Simulation summary

## Na6Cd9TiSn2O18 in C2, temperature: 300
Boltzmann equation in r²SCAN results
mean lattice thermal conductivity at 300 K by the Boltzmann equation in r2SCAN: 1.83 W/(m K)
lattice thermal conductivity in its worst direction at 300 K by the Boltzmann equation in r2SCAN: 1.35 W/(m K)
ratio of the best direction's lattice thermal conductivity to the worst's at 300 K by the Boltzmann equation in r2SCAN: 1.59
mean width of the phonons, as a share of their frequency, at 300 K by the Boltzmann equation in r2SCAN: 3.96 %
share of the lattice thermal conductivity that is tunnelling between modes at 300 K by the Boltzmann equation in r2SCAN: 31.83 %

## Ni3BaO6 in #12, temperature: 300
Boltzmann equation in r²SCAN results
remark: without scattering by spins
mean lattice thermal conductivity at 300 K by the Boltzmann equation in r2SCAN: 13.61 W/(m K)
lattice thermal conductivity in r2SCAN at 300 K in the worst direction: 5.25 W/(m K)
ratio of the lattice thermal conductivity in r2SCAN at 300 K in the best direction to that in the worst: 3.6

## SnGa4Zn6Rb4Sb12 in #217, temperature: 300
Boltzmann equation in r²SCAN results
mean lattice thermal conductivity at 300 K by the Boltzmann equation in r2SCAN: 2.12 W/(m K)
lattice thermal conductivity in its worst direction at 300 K by the Boltzmann equation in r2SCAN: 2.12 W/(m K)
ratio of the best direction's lattice thermal conductivity to the worst's at 300 K by the Boltzmann equation in r2SCAN: 1.00
mean width of the phonons, as a share of their frequency, at 300 K by the Boltzmann equation in r2SCAN: 1.28 %
share of the lattice thermal conductivity that is tunnelling between modes at 300 K by the Boltzmann equation in r2SCAN: 7.95 %

## TiGeO4 in Cmmm, temperature: 300, grain: 20
Boltzmann equation in r²SCAN results
mean lattice thermal conductivity at 300 K by the Boltzmann equation in r2SCAN: 19.69 W/(m K)
lattice thermal conductivity in its worst direction at 300 K by the Boltzmann equation in r2SCAN: 13.24 W/(m K)
ratio of the best direction's lattice thermal conductivity to the worst's at 300 K by the Boltzmann equation in r2SCAN: 2.23
mean width of the phonons, as a share of their frequency, at 300 K by the Boltzmann equation in r2SCAN: 2.31 %
share of the lattice thermal conductivity that is tunnelling between modes at 300 K by the Boltzmann equation in r2SCAN: 2.42 %
mean lattice thermal conductivity in r2SCAN at 300 K in grains of 20 nm: 8.7 W/(m K)

## Al2PON3 in P21/m, temperature: 300, grain: 20
Boltzmann equation in r²SCAN results
mean lattice thermal conductivity at 300 K by the Boltzmann equation in r2SCAN: 80.39 W/(m K)
lattice thermal conductivity in its worst direction at 300 K by the Boltzmann equation in r2SCAN: 47.69 W/(m K)
ratio of the best direction's lattice thermal conductivity to the worst's at 300 K by the Boltzmann equation in r2SCAN: 2.79
mean width of the phonons, as a share of their frequency, at 300 K by the Boltzmann equation in r2SCAN: 0.39 %
share of the lattice thermal conductivity that is tunnelling between modes at 300 K by the Boltzmann equation in r2SCAN: 0.33 %
mean lattice thermal conductivity in r2SCAN at 300 K in grains of 20 nm: 16.8 W/(m K)

## stannite ZnCu2SiTe4, temperature: 300
Boltzmann equation in r²SCAN results
mean lattice thermal conductivity at 300 K by the Boltzmann equation in r2SCAN: 8.61 W/(m K)
lattice thermal conductivity in its worst direction at 300 K by the Boltzmann equation in r2SCAN: 7.33 W/(m K)
ratio of the best direction's lattice thermal conductivity to the worst's at 300 K by the Boltzmann equation in r2SCAN: 1.26
mean width of the phonons, as a share of their frequency, at 300 K by the Boltzmann equation in r2SCAN: 1.01 %
share of the lattice thermal conductivity that is tunnelling between modes at 300 K by the Boltzmann equation in r2SCAN: 1.04 %

## PdB5P7O26 in #3, temperature: 300
Boltzmann equation in r²SCAN results
mean lattice thermal conductivity at 300 K by the Boltzmann equation in r2SCAN: 12.67 W/(m K)
lattice thermal conductivity in r2SCAN at 300 K in the worst direction: 5.39 W/(m K)
ratio of the lattice thermal conductivity in r2SCAN at 300 K in the best direction to that in the worst: 3.2
mean width of the phonons, as a share of their frequency, in r2SCAN at 300 K: 0.9 %
share of the lattice thermal conductivity that is tunnelling between modes at 300 K by the Boltzmann equation in r2SCAN: 5.13 %

## MgSnSb2 in I-42d, temperature: 300
Boltzmann equation in r²SCAN+rVV10 results
mean lattice thermal conductivity at 300 K by the Boltzmann equation in r2SCAN: 7.91 W/(m K)
lattice thermal conductivity in its worst direction at 300 K by the Boltzmann equation in r2SCAN: 7.87 W/(m K)
ratio of the best direction's lattice thermal conductivity to the worst's at 300 K by the Boltzmann equation in r2SCAN: 1.02
mean width of the phonons, as a share of their frequency, at 300 K by the Boltzmann equation in r2SCAN: 0.93 %
share of the lattice thermal conductivity that is tunnelling between modes at 300 K by the Boltzmann equation in r2SCAN: 0.97 %

## CaGeSeO6 in #188, temperature: 300
Boltzmann equation in r²SCAN results
mean lattice thermal conductivity at 300 K by the Boltzmann equation in r2SCAN: 15.08 W/(m K)
lattice thermal conductivity in r2SCAN at 300 K in the worst direction: 7.50 W/(m K)
ratio of the best direction's lattice thermal conductivity to the worst's at 300 K by the Boltzmann equation in r2SCAN: 2.51
mean width of the phonons, as a share of their frequency, at 300 K by the Boltzmann equation in r2SCAN: 0.91 %
share of the lattice thermal conductivity that is tunnelling between modes at 300 K by the Boltzmann equation in r2SCAN: 2.01 %

## GaAg2RbCs2S4 in #14, temperature: 300
Boltzmann equation in r²SCAN+rVV10 results
mean lattice thermal conductivity at 300 K by the Boltzmann equation in r2SCAN: 0.33 W/(m K)
lattice thermal conductivity in its worst direction at 300 K by the Boltzmann equation in r2SCAN: 0.32 W/(m K)
ratio of the best direction's lattice thermal conductivity to the worst's at 300 K by the Boltzmann equation in r2SCAN: 1.15
mean width of the phonons, as a share of their frequency, in r2SCAN with dispersion forces at 300 K: 6.2 %
share of the lattice thermal conductivity that is tunnelling between modes in r2SCAN with dispersion forces at 300 K: 46 %

## Mg2BeN2 in R-3m, temperature: 300, grain: 20
Boltzmann equation in r²SCAN results
mean lattice thermal conductivity at 300 K by the Boltzmann equation in r2SCAN: 38.90 W/(m K)
lattice thermal conductivity in its worst direction at 300 K by the Boltzmann equation in r2SCAN: 34.14 W/(m K)
ratio of the best direction's lattice thermal conductivity to the worst's at 300 K by the Boltzmann equation in r2SCAN: 1.21
mean width of the phonons, as a share of their frequency, at 300 K by the Boltzmann equation in r2SCAN: 0.61 %
share of the lattice thermal conductivity that is tunnelling between modes at 300 K by the Boltzmann equation in r2SCAN: 0.42 %
mean lattice thermal conductivity in r2SCAN at 300 K in grains of 20 nm: 11.5 W/(m K)

## Sn3GeSe4 in Pm, temperature: 300
Boltzmann equation in r²SCAN+rVV10 results
mean lattice thermal conductivity at 300 K by the Boltzmann equation in r2SCAN: 1.72 W/(m K)
lattice thermal conductivity in its worst direction at 300 K by the Boltzmann equation in r2SCAN: 0.79 W/(m K)
ratio of the best direction's lattice thermal conductivity to the worst's at 300 K by the Boltzmann equation in r2SCAN: 3.87
mean width of the phonons, as a share of their frequency, at 300 K by the Boltzmann equation in r2SCAN: 1.75 %
share of the lattice thermal conductivity that is tunnelling between modes at 300 K by the Boltzmann equation in r2SCAN: 4.91 %

## Bi2MgO6 in P42/mnm, temperature: 300, grain: 50
Boltzmann equation in r²SCAN results
mean lattice thermal conductivity at 300 K by the Boltzmann equation in r2SCAN: 13.41 W/(m K)
lattice thermal conductivity in its worst direction at 300 K by the Boltzmann equation in r2SCAN: 13.38 W/(m K)
ratio of the best direction's lattice thermal conductivity to the worst's at 300 K by the Boltzmann equation in r2SCAN: 1.01
mean width of the phonons, as a share of their frequency, at 300 K by the Boltzmann equation in r2SCAN: 1.22 %
share of the lattice thermal conductivity that is tunnelling between modes at 300 K by the Boltzmann equation in r2SCAN: 1.79 %
mean lattice thermal conductivity in r2SCAN at 300 K in grains of 50 nm: 5.8 W/(m K)

## GaCuSi2As4 in #121, temperature: 300
Boltzmann equation in r²SCAN results
mean lattice thermal conductivity at 300 K by the Boltzmann equation in r2SCAN: 31.19 W/(m K)
lattice thermal conductivity in its worst direction at 300 K by the Boltzmann equation in r2SCAN: 25.00 W/(m K)
ratio of the best direction's lattice thermal conductivity to the worst's at 300 K by the Boltzmann equation in r2SCAN: 1.37
mean width of the phonons, as a share of their frequency, at 300 K by the Boltzmann equation in r2SCAN: 0.46 %
share of the lattice thermal conductivity that is tunnelling between modes at 300 K by the Boltzmann equation in r2SCAN: 0.35 %

## MnGeN2 in I-42d, temperature: 300
Boltzmann equation in r²SCAN results
remark: without scattering by spins
mean lattice thermal conductivity at 300 K by the Boltzmann equation in r2SCAN: 54.39 W/(m K)
lattice thermal conductivity in r2SCAN at 300 K in the worst direction: 49.2 W/(m K)
ratio of the best direction's lattice thermal conductivity to the worst's at 300 K by the Boltzmann equation in r2SCAN: 1.32

## Al4Co2O9 in #165, temperature: 300
Boltzmann equation in r²SCAN results
mean lattice thermal conductivity at 300 K by the Boltzmann equation in r2SCAN: 36.52 W/(m K)
lattice thermal conductivity in r2SCAN at 300 K in the worst direction: 35.7 W/(m K)
ratio of the best direction's lattice thermal conductivity to the worst's at 300 K by the Boltzmann equation in r2SCAN: 1.07
mean width of the phonons, as a share of their frequency, at 300 K by the Boltzmann equation in r2SCAN: 0.49 %
share of the lattice thermal conductivity that is tunnelling between modes at 300 K by the Boltzmann equation in r2SCAN: 1.74 %

## pyrochlore aluminium fluoride, temperature: 300
Boltzmann equation in r²SCAN results
mean lattice thermal conductivity at 300 K by the Boltzmann equation in r2SCAN: 13.97 W/(m K)
lattice thermal conductivity in r2SCAN at 300 K in the worst direction: 14.0 W/(m K)
ratio of the best direction's lattice thermal conductivity to the worst's at 300 K by the Boltzmann equation in r2SCAN: 1.00
mean width of the phonons, as a share of their frequency, at 300 K by the Boltzmann equation in r2SCAN: 1.00 %
share of the lattice thermal conductivity that is tunnelling between modes at 300 K by the Boltzmann equation in r2SCAN: 5.43 %
experiment: AlF3 (phase not stated): thermal conductivity = 0.31 W/(m K) (cross-plane, 0.194-0.544 um film on sapphire)

## Hg2GeTe4 in #82, temperature: 300
Boltzmann equation in r²SCAN+rVV10 results
mean lattice thermal conductivity at 300 K by the Boltzmann equation in r2SCAN: 1.10 W/(m K)
lattice thermal conductivity in its worst direction at 300 K by the Boltzmann equation in r2SCAN: 0.79 W/(m K)
ratio of the best direction's lattice thermal conductivity to the worst's at 300 K by the Boltzmann equation in r2SCAN: 1.58
mean width of the phonons, as a share of their frequency, at 300 K by the Boltzmann equation in r2SCAN: 2.73 %
share of the lattice thermal conductivity that is tunnelling between modes at 300 K by the Boltzmann equation in r2SCAN: 5.07 %
experiment: thermal conductivity = 1 W/(m K) (polycrystal, 323 K, less the electrons' part)

## SrTeO3 in C2/c, temperature: 300
Boltzmann equation in r²SCAN results
mean lattice thermal conductivity at 300 K by the Boltzmann equation in r2SCAN: 1.11 W/(m K)
lattice thermal conductivity in its worst direction at 300 K by the Boltzmann equation in r2SCAN: 0.86 W/(m K)
ratio of the best direction's lattice thermal conductivity to the worst's at 300 K by the Boltzmann equation in r2SCAN: 1.73
mean width of the phonons, as a share of their frequency, in r2SCAN at 300 K: 4.0 %
share of the lattice thermal conductivity that is tunnelling between modes in r2SCAN at 300 K: 27 %

## LaPb4TlSe6 in #141, temperature: 300
Boltzmann equation in r²SCAN+rVV10 results
mean lattice thermal conductivity at 300 K by the Boltzmann equation in r2SCAN: 1.04 W/(m K)
lattice thermal conductivity in its worst direction at 300 K by the Boltzmann equation in r2SCAN: 0.80 W/(m K)
ratio of the best direction's lattice thermal conductivity to the worst's at 300 K by the Boltzmann equation in r2SCAN: 1.46
mean width of the phonons, as a share of their frequency, at 300 K by the Boltzmann equation in r2SCAN: 7.41 %

## Sn2ZrO6 in #58, temperature: 300
Boltzmann equation in r²SCAN results
mean lattice thermal conductivity at 300 K by the Boltzmann equation in r2SCAN: 26.81 W/(m K)
lattice thermal conductivity in r2SCAN at 300 K in the worst direction: 19.4 W/(m K)
ratio of the best direction's lattice thermal conductivity to the worst's at 300 K by the Boltzmann equation in r2SCAN: 1.93
mean width of the phonons, as a share of their frequency, at 300 K by the Boltzmann equation in r2SCAN: 1.10 %
share of the lattice thermal conductivity that is tunnelling between modes at 300 K by the Boltzmann equation in r2SCAN: 3.00 %

## NbBO4 in #141, temperature: 300
Boltzmann equation in r²SCAN results
mean lattice thermal conductivity at 300 K by the Boltzmann equation in r2SCAN: 38.47 W/(m K)
lattice thermal conductivity in r2SCAN at 300 K in the worst direction: 34.6 W/(m K)
ratio of the best direction's lattice thermal conductivity to the worst's at 300 K by the Boltzmann equation in r2SCAN: 1.34
mean width of the phonons, as a share of their frequency, at 300 K by the Boltzmann equation in r2SCAN: 0.65 %
share of the lattice thermal conductivity that is tunnelling between modes at 300 K by the Boltzmann equation in r2SCAN: 1.22 %

## yttrium tungstate in #15, temperature: 300
Boltzmann equation in r²SCAN results
mean lattice thermal conductivity at 300 K by the Boltzmann equation in r2SCAN: 1.83 W/(m K)
lattice thermal conductivity in its worst direction at 300 K by the Boltzmann equation in r2SCAN: 1.61 W/(m K)
ratio of the best direction's lattice thermal conductivity to the worst's at 300 K by the Boltzmann equation in r2SCAN: 1.29
mean width of the phonons, as a share of their frequency, in r2SCAN at 300 K: 2.9 %
share of the lattice thermal conductivity that is tunnelling between modes at 300 K by the Boltzmann equation in r2SCAN: 25.00 %

## NbNaTe2 in #194, temperature: 300
Boltzmann equation in r²SCAN+rVV10 results
mean lattice thermal conductivity at 300 K by the Boltzmann equation in r2SCAN: 4.34 W/(m K)
lattice thermal conductivity in r2SCAN with dispersion forces at 300 K in the worst direction: 2.25 W/(m K)
ratio of the lattice thermal conductivity in r2SCAN with dispersion forces at 300 K in the best direction to that in the worst: 2.4
mean width of the phonons, as a share of their frequency, in r2SCAN with dispersion forces at 300 K: 1.5 %
share of the lattice thermal conductivity that is tunnelling between modes at 300 K by the Boltzmann equation in r2SCAN: 2.65 %

## In2ZnIr in #136, temperature: 300
Boltzmann equation in r²SCAN results
mean lattice thermal conductivity at 300 K by the Boltzmann equation in r2SCAN: 3.80 W/(m K)
lattice thermal conductivity in its worst direction at 300 K by the Boltzmann equation in r2SCAN: 3.74 W/(m K)
ratio of the best direction's lattice thermal conductivity to the worst's at 300 K by the Boltzmann equation in r2SCAN: 1.02
mean width of the phonons, as a share of their frequency, at 300 K by the Boltzmann equation in r2SCAN: 1.38 %
share of the lattice thermal conductivity that is tunnelling between modes at 300 K by the Boltzmann equation in r2SCAN: 4.35 %

## Mn2HgS3 in #156, temperature: 300
Boltzmann equation in r²SCAN results
remark: without scattering by spins
mean lattice thermal conductivity at 300 K by the Boltzmann equation in r2SCAN: 1.72 W/(m K)
lattice thermal conductivity in r2SCAN at 300 K in the worst direction: 0.37 W/(m K)
ratio of the lattice thermal conductivity in r2SCAN at 300 K in the best direction to that in the worst: 6.4

## GaZnHgCuTe4 in #82, temperature: 300
Boltzmann equation in r²SCAN results
mean lattice thermal conductivity at 300 K by the Boltzmann equation in r2SCAN: 2.48 W/(m K)
lattice thermal conductivity in its worst direction at 300 K by the Boltzmann equation in r2SCAN: 2.19 W/(m K)
ratio of the best direction's lattice thermal conductivity to the worst's at 300 K by the Boltzmann equation in r2SCAN: 1.20
mean width of the phonons, as a share of their frequency, at 300 K by the Boltzmann equation in r2SCAN: 2.13 %
share of the lattice thermal conductivity that is tunnelling between modes at 300 K by the Boltzmann equation in r2SCAN: 3.10 %

## Be3TeSe2 in Cmc21, temperature: 300
Boltzmann equation in r²SCAN+rVV10 results
mean lattice thermal conductivity at 300 K by the Boltzmann equation in r2SCAN: 40.20 W/(m K)
lattice thermal conductivity in r2SCAN with dispersion forces at 300 K in the worst direction: 36.7 W/(m K)
ratio of the best direction's lattice thermal conductivity to the worst's at 300 K by the Boltzmann equation in r2SCAN: 1.21
mean width of the phonons, as a share of their frequency, at 300 K by the Boltzmann equation in r2SCAN: 0.25 %
share of the lattice thermal conductivity that is tunnelling between modes at 300 K by the Boltzmann equation in r2SCAN: 0.27 %

## NiLaSbO6 in #149, temperature: 300, grain: 20
Boltzmann equation in r²SCAN results
mean lattice thermal conductivity at 300 K by the Boltzmann equation in r2SCAN: 8.98 W/(m K)
lattice thermal conductivity in its worst direction at 300 K by the Boltzmann equation in r2SCAN: 7.57 W/(m K)
ratio of the best direction's lattice thermal conductivity to the worst's at 300 K by the Boltzmann equation in r2SCAN: 1.28
mean width of the phonons, as a share of their frequency, at 300 K by the Boltzmann equation in r2SCAN: 0.86 %
share of the lattice thermal conductivity that is tunnelling between modes at 300 K by the Boltzmann equation in r2SCAN: 1.55 %
mean lattice thermal conductivity in r2SCAN at 300 K in grains of 20 nm: 3.8 W/(m K)

## Au3SbS3 in #161, temperature: 300
Boltzmann equation in r²SCAN+rVV10 results
mean lattice thermal conductivity at 300 K by the Boltzmann equation in r2SCAN: 1.08 W/(m K)
lattice thermal conductivity in its worst direction at 300 K by the Boltzmann equation in r2SCAN: 0.93 W/(m K)
ratio of the best direction's lattice thermal conductivity to the worst's at 300 K by the Boltzmann equation in r2SCAN: 1.49
mean width of the phonons, as a share of their frequency, at 300 K by the Boltzmann equation in r2SCAN: 1.55 %
share of the lattice thermal conductivity that is tunnelling between modes at 300 K by the Boltzmann equation in r2SCAN: 8.49 %

## AlInO3 in #194, temperature: 300
Boltzmann equation in r²SCAN results
mean lattice thermal conductivity at 300 K by the Boltzmann equation in r2SCAN: 28.88 W/(m K)
lattice thermal conductivity in r2SCAN at 300 K in the worst direction: 26.3 W/(m K)
ratio of the best direction's lattice thermal conductivity to the worst's at 300 K by the Boltzmann equation in r2SCAN: 1.15
mean width of the phonons, as a share of their frequency, at 300 K by the Boltzmann equation in r2SCAN: 1.04 %
share of the lattice thermal conductivity that is tunnelling between modes at 300 K by the Boltzmann equation in r2SCAN: 0.96 %

## ScTiO5B in #9, temperature: 300, grain: 20
Boltzmann equation in r²SCAN results
mean lattice thermal conductivity at 300 K by the Boltzmann equation in r2SCAN: 5.30 W/(m K)
lattice thermal conductivity in its worst direction at 300 K by the Boltzmann equation in r2SCAN: 4.54 W/(m K)
ratio of the best direction's lattice thermal conductivity to the worst's at 300 K by the Boltzmann equation in r2SCAN: 1.35
mean width of the phonons, as a share of their frequency, at 300 K by the Boltzmann equation in r2SCAN: 2.09 %
share of the lattice thermal conductivity that is tunnelling between modes at 300 K by the Boltzmann equation in r2SCAN: 11.62 %
mean lattice thermal conductivity in r2SCAN at 300 K in grains of 20 nm: 2.9 W/(m K)